Calculated properties

Nb₄N₅ (#87), +0.75% strain applied along the [100] axis | DFT-r2SCAN | average DOS within approximately ±0.2 eV of the Fermi level 0.208 states/eV per atom | E_strained − E_unstrained 0.945 meV per atom | uniaxial stress σ (positive in tension) 3.512 GPa
TiWAl (Cmcm), on the lattice of VWAl | optB88-vdW | average DOS within approximately ±0.2 eV of the Fermi level 0.767 states/eV per atom
Al₂NiAu₂Zr₃Mg (#38), keeping the MgZr₃Ir₂NiAl₂ lattice | AM05 | average DOS within approximately ±0.2 eV of the Fermi level 0.650 states/eV per atom
WTa (#227) | rSCAN | average DOS within approximately ±0.2 eV of the Fermi level 0.718 states/eV per atom | mean Fermi velocity ⟨vF⟩ 6.667 10⁵ m/s
Ta₂CB (#164) | DFT-HSE06 | average DOS within approximately ±0.2 eV of the Fermi level 0.365 states/eV per atom
Ni₃Ru₃MoTi (#99) | revTPSS | average DOS within approximately ±0.2 eV of the Fermi level 0.753 states/eV per atom
PdAu (#187), keeping the PtPd lattice | SCAN+rVV10 | average DOS within approximately ±0.2 eV of the Fermi level 0.527 states/eV per atom | mean Fermi velocity ⟨vF⟩ 6.347 10⁵ m/s
molybdenum boron carbide (#38) | AM05+SOC | average DOS within approximately ±0.2 eV of the Fermi level 0.492 states/eV per atom
Al₃CuSc₃Ge₂ (#189) | DFT-r2SCAN (remark: doubtful) | average DOS within approximately ±0.2 eV of the Fermi level 0.489 states/eV per atom
Sn₃STe₅ (#156) | rVV10 | average DOS within approximately ±0.2 eV of the Fermi level 0.636 states/eV per atom
VW₂S₅Te (#8) | DFT (LDA) | average DOS within approximately ±0.2 eV of the Fermi level 0.431 states/eV per atom | largest single-site spin moment (m_max) 0.000 μ_B
Heusler Co₂MnGe, biaxially strained by -4.5% in the (001) plane | DFT (LDA) | average DOS within approximately ±0.2 eV of the Fermi level 0.730 states/eV per atom | mean Fermi velocity ⟨vF⟩ 2.674 10⁵ m/s | spin polarisation of the electronic states near the Fermi level 11.15 % | largest single-site spin moment (m_max) 2.751 μ_B; vs observed: unstrained Co2MnGe (Fm-3m): ordered moment = 3.25 μB (for Mn, XMCD)